{"compound": "Pb4C3Ge", "space_group": "No. 156", "method": "DFT (PBE)", "volume [Å³ per atom]": 22.3}
{"compound": "SiGe3", "space_group": "No. 115", "method": "GFN1-xTB (tight binding)", "volume [Å³ per atom]": 23.7}
{"compound": "zircon (ZrSiO4)", "lab value": "volume 10.90 Å³/atom (diffraction)", "method": "DFT (PBE)", "volume [Å³ per atom]": 11.2}
{"compound": "Sc2Nb2Al3GaSb4", "space_group": "Cm", "method": "MACE-MPA-0 (machine-learned potential)", "volume [Å³ per atom]": 19.9}